Computed values

With r2SCAN+D4, we obtain for BiSbTe3 (#31) a reciprocal of the direction-averaged inverse hole effective mass of 0.359 m0. Measurements on BiSbTe3 (R-3m) find a hole mass of 0.14 m_e (single crystal, cyclotron mass, p-type metallic sample, Shubnikov-de Haas oscillations).

Calculations on Ba2SrIn2As3P (#8) with HSE06 hybrid DFT yield a crystallographic density D_x of 5.253 g/cm^3, an average distance from each atom to its closest neighbor of 2.839 angstrom, a lattice parameter a of 16.64 angstrom, a b of 4.329 angstrom, a unit cell dimension c of 7.859 angstrom and a β angle of the conventional unit cell of 108.8 degrees.

Calculations on Mg2BrI3 (Pm) (+3% uniaxial strain along [010]) with r2SCAN+rVV10 yield an E(ε) − E(0) of 3.903 meV/atom and an axial stress under uniaxial loading (tensile positive) of 1.275 GPa.

Calculations on cubic ReO3 (at 3 GPa) with vdW-DF yield a mean atomic volume of 13.6 A^3/atom. In the lab, ReO3 (Pm-3m) at ambient pressure shows a volume of 13.02 Å³/atom (diffraction).

With r2SCAN meta-GGA, we obtain for YMoN3 (#40) (-1.5% biaxial strain in the (010) plane) (remark: without LO-TO splitting) a highest-frequency Γ mode without LO–TO splitting of 938 cm⁻¹.

Calculations on ordered W0.5Mo0.5Te0.75S0.75Se0.5 (#6) with r2SCAN+rVV10 yield a crystallographic density D_x of 7.637 g/cm^3, an average distance from each atom to its closest neighbor of 2.498 angstrom, a lattice parameter a of 5.729 angstrom, a b of 3.341 angstrom, a unit cell dimension c of 13.61 angstrom and a β angle of the conventional unit cell of 92.94 degrees.

Calculations on ordered Sn0.125Si0.875 (#8) (+1.6% biaxial strain in the (001) plane, other dimensions held) with DFT (PBEsol) yield a lowest zone-centre optic mode frequency (negative when imaginary) of 70.28 cm⁻¹.

With rev-vdW-DF2, we obtain for Cu3Ge (Pm-3m) a mean atomic volume of 13.0 A^3/atom.